Re2Si (No. 139) | r2SCAN | G-modulus: 167 GPa | elastic modulus (E): 431 GPa
SrV4O8 (C2/m) | r2SCAN+U | volume per atom: 13.6 Å^3/atom
MnFe3O5 (No. 63), element: O, u: Fe 4 | r2SCAN+U with 4 eV on Fe | surface oxygen vacancy formation energy: 2.18 eV
Gd16Bi15GaO48 (No. 146) | r2SCAN | K0: 75 GPa
stannite-type Cu2HgSnTe4 (001) | BEEF-vdW, on RPBE's structures (remark: relaxed again to a volume 10% larger than its try's) | BEEF-vdW hydrogen adsorption energy E_ads: 1.15 eV
Ti3C2Sb (0001) (No. 194) | PET-MAD, on structures that it relaxed and DFT didn't (remark: on (0001), next to Ti) | dissociative adsorption energy of H2 with fragments on neighboring sites, relaxed and evaluated with a machine-learned potential: -1.62 eV
Co4Ta2O9 (No. 165) | r2SCAN | K0: 182 GPa [expt.: bulk modulus 170.6 GPa (equation-of-state fit to high-pressure cell volumes)]
BiIn7As8S32 (No. 82) | HSEsol | calculated band gap with SOC: 1.91 eV | ρ: 3.54 g/cc | formation energy ΔEcp relative to the most competing phases: 93 meV/atom
NaBa16Cu31O32 (201) (No. 12) | r2SCAN (remark: may be polar) | surface energy σ: 0.72 J/m2
FeCo5Al4 (P4/mmm) | r2SCAN | formation energy from the elements: -0.47 eV per atom
Nb8W (No. 139) | r2SCAN | ρ: 9.63 g/cc | formation energy ΔEcp relative to the most competing phases: 6 meV/atom | cohesive energy: 6.61 eV per atom | DOS at the Fermi level: 1.23 per eV per atom
Ag2SiTe3 (010) (No. 44) | r2SCAN+rVV10 | electron work function: 4.79 eV
Ba2Co3O8 (No. 166) | r2SCAN (remark: with most of the surface rearranged) | elongation of the Wulff shape: 1.39 | ECS flatness: 1 | surface energy weighted by Wulff facet area fractions: 0.442 J/m2 | formation energy of a 5 nm nanoparticle: -1.605 eV per atom
Ce4Rh4Si3 (No. 15) | r2SCAN | average vacancy-set energy: 1.47 eV
Sc4BiS2 (No. 194) | r2SCAN+rVV10 | ρ: 5.09 g/cc | formation energy ΔEcp relative to the most competing phases: 112 meV/atom | cohesive energy: 5.07 eV per atom | DOS at the Fermi level: 0.49 per eV per atom
Sr24Hf5SiO36 (P-3) | r2SCAN | formation energy from the elements: -3.17 eV per atom
Be8GaSn7As16 (No. 82) | r2SCANh | ρ: 5.18 g/cc | formation energy ΔEcp relative to the most competing phases: 16 meV/atom
Hg3Cd8ZrSe12 (No. 1) | r2SCAN+rVV10 | calculated Eg: 0.00 eV
Li2GeTe3 (No. 36) | r2SCAN+rVV10 | volume per atom: 30.1 Å^3/atom
Co2Ni7 (P-31m) | r2SCAN | average vacancy-set energy: 1.58 eV
NaInO2 (No. 166) | HSE06+D3 | calculated smallest direct gap: 3.90 eV | calculated band gap with SOC: 3.80 eV | ρ: 5.92 g/cc | formation energy ΔEcp relative to the most competing phases: -184 meV/atom [expt.: band gap 3.9 eV (rhombohedral delafossite, powder, diffuse reflectance spectroscopy), optical gap 3.85 eV (from a Tauc plot, at an unstated temperature, by diffuse reflectance, on a powder)]
AuTeSe (No. 13) | r2SCAN+rVV10 | volume per atom: 24.8 Å^3/atom
Nb2InB (P63/mmc) | r2SCAN | ρ: 7.83 g/cc | formation energy ΔEcp relative to the most competing phases: 19 meV/atom | cohesive energy: 5.84 eV per atom | DOS at the Fermi level: 0.25 per eV per atom
Ti4TaIr3 (No. 229) | r2SCAN | K0: 224 GPa
Ta3Ge (P42/n) | OFR2 | net spin moment: 0.00 μB/atom
HfPd (No. 221) | LDA | K0: 179 GPa
BiSc(BO3)2 (No. 148) | r2SCAN+rVV10 | K0: 155 GPa
Pd3CuZn4 (P4/mmm), (104) surface | RPBE | RPBE adsorption energy of H: -0.06 eV
MgBeSn2As4 (No. 121) | r2SCAN+rVV10 | ρ: 4.84 g/cc | formation energy ΔEcp relative to the most competing phases: 15 meV/atom | cohesive energy: 3.42 eV per atom
CrNbI6 (No. 162) | r2SCAN | volume per atom: 39.5 Å^3/atom
LiYAg2Sb2 (No. 164) | r2SCAN | ρ: 6.92 g/cc | formation energy ΔEcp relative to the most competing phases: 24 meV/atom | cohesive energy: 3.37 eV per atom | DOS at the Fermi level: 0.02 per eV per atom
chalcopyrite AgInSe2 | an optimally tuned hybrid (PBE-based) | optimally tuned short-range exact-exchange fraction: 30.9 % | spread Ω of the Wannier function used in the optimal tuning: 2.49 Å²